Simulation summary

According to r²SCAN, tantalum phosphide (TaP) (Cmcm, orthorhombic) has a cell volume per atom of 15.5 Å³/atom.
At the r2SCAN+rVV10 level, FeCl2 (P21) (remark: not the ground state) shows a cell volume per atom of 21.1 Å³/atom. In experiments on FeCl2 (R-3m), the volume is 21.91 Å³/atom (diffraction).
At the r²SCAN level, Ti<sub>2</sub>Ta<sub>5</sub> intermetallic (I4/mmm, tetragonal) shows a cell volume per atom of 17.9 Å³/atom.
At the GGA-PBEsol level, Mg2Zn5O7 (Imm2) (Imm2 order with 43% unlike pairs) shows a cell volume per atom of 11.8 Å³/atom.